When Cd4BeTe5 (space group I-4, no. 82) is calculated with PBEsol, with HSE06's band energies, the acoustic phonons' share of the electrons' resistance, to the nearest 5% is 0.00 %, the momentum relaxation time of electrons is 73 fs, the electron mobility from full matrix elements, along the best axis is 1000 cm²/(V s), the size of the Seebeck coefficient with 10¹⁸ electrons per cm³, by that model is 220 μV/K, the electrons' density-of-states mass on HSE06's bands is 0.12 mₑ and the electron mobility in the basal plane, where the crystal is tetragonal, trigonal or hexagonal is 990 cm²/(V s).

We ran HSE06 on OsB4 (space group I41/acd) and found that its volume is 8 Å³ per atom.

When MgGa2SiAs4 (space group I-42m, no. 121) is calculated with HSE06, the volume is 23 Å³ per atom.

Experimentally, As2SeS2 (amorphous) has an optical gap of 1.79 eV (298 K, glass; edge at 15% transmission, 0.178 cm thick (absorption about 8 cm-1), optical transmission). We ran HSE06 on As2SeS2 (space group P21/c) and found that its theoretical least direct gap is 2.62 eV and its theoretical band gap with spin-orbit coupling is 2.46 eV.

We ran HSE06 on NaZnSb (space group P4/nmm) and found that its free path beyond which half of the heat is carried at 300 K by the Boltzmann equation in HSE06 is 7.3 nm and its share of the heat-carrying phonons' scattering that is by four-phonon collisions at 300 K by the Boltzmann equation in HSE06 is 14.0 %.

We ran r2SCAN, from the optical spectrum on MgCu5Cd4 (space group P4/m, no. 83) and found that its plasma energy of the free electrons is 8.11 eV.

When a (0001)-oriented Mg2Mn2Al4Mo3O16 surface (space group P6_3mc, no. 186) is calculated with r2SCAN (remark: may be polar), the surface energy is 1.4 J/m².

When InTe2 (space group P-3m1, no. 164) is calculated with r2SCAN+rVV10, the shear modulus is 15 GPa and the Young's modulus is 40 GPa.

We ran HSE06 on PbNb2O6 (space group Pbcn, no. 60) (remark: without LO-TO splitting) and found that its highest zone-center phonon frequency is 889 cm⁻¹.

We ran r2SCAN on Mg2HfIr2Cu (space group P4/mmm, no. 123) and found that its resistivity at 300 K of a square wire 8 nm wide in r2SCAN is 12.8 μΩ cm.

When Na5AgP6O18 (space group P1, no. 1) is calculated with DD-r2SCANH with spin-orbit coupling, the excess of the least direct gap over the band gap by DD-r2SCANH is 0.10 eV.

We ran r2SCAN+DMFT at 600 K with no U on the anions, paramagnetic on Sr2LaTi3O9 (space group P-3c1, no. 165) (double counting: following, bands: r2scan, kelvin: 600, wavelength: 5000) and found that its energy of the lowest plasmon by DMFT, for the best-conducting or the mean polarisation is 1.17 eV.

We ran optB86b-vdW on Ba16CuZn3Ga4N16 (space group P-1) and found that its net magnetic moment is 0.0 μB per atom.

When Cu2Be13Te14 (space group P3m1) is calculated with HSE06, the theoretical band gap is 1.3 eV.

When La2Ni2Te (space group R-3m, no. 166) is calculated with r2SCAN, the phonon-limited resistivity at 300 K along the best direction is 79.30 μΩ cm, the ratio of the highest to the lowest resistivity by direction is 1.06, the phonon-limited resistivity at 77 K by Ziman's formula in r2SCAN is 16.80 μΩ cm, the rise of the phonon-limited resistivity with temperature at 300 K in r2SCAN is 0.346 % per K, the Drude lifetime of the electrons at 300 K in r2SCAN is 8.6 fs and the plasma energy in r2SCAN is 2.63 eV.

When Ta4Fe5Sb4 (space group P-43m, no. 215) is calculated with r2SCAN, the shear modulus is 88 GPa and the Young's modulus is 228 GPa.

We ran HSE06 on Y4Ni3ZrO14 (space group R-3m, no. 166) (temperature: 300) and found that its lattice thermal conductivity along c at 300 K by the Boltzmann equation in HSE06 is 3.24 W/(m K).

Experiment gives SrTe (Fm-3m) a smallest direct gap of 3.6 eV (optical spectroscopy). When rocksalt SrTe is calculated with HSE06, the theoretical least direct gap is 3.26 eV.

When Ti3TaN4 (space group R-3m, no. 166) is calculated with r2SCAN, the bulk modulus is 306 GPa.

We ran HSE06 on GdTaO3 (space group Amm2, no. 38) and found that its theoretical least direct gap is 2.49 eV, its theoretical band gap with spin-orbit coupling is 2.36 eV, its density is 9.92 g/cm³ and its energy above competing phases is 46 meV/atom.

When Li12Ca2La2Te3 (space group P4/nmm, no. 129) is calculated with PBEsol, the bulk modulus is 23 GPa.

We ran Meep, on r2SCAN+D4 with the gap of HSE06 on Li3Se4 (space group C2/m) (gap: HSE06, wavelength: 193, period: 100, width: 30, height: 150) and found that its wire-grid extinction ratio at 193 nm is 39.2 dB and its wire-grid transmittance at 193 nm is 28 %.

When a (0001)-oriented HfSnO3 surface (space group R-3, no. 148) is calculated with r2SCAN, the surface energy is 0.0 J/m².

We ran r2SCAN on a (0001)-oriented Sr2MgTeO6 surface (space group R-3, no. 148) and found that its surface energy is 1.4 J/m².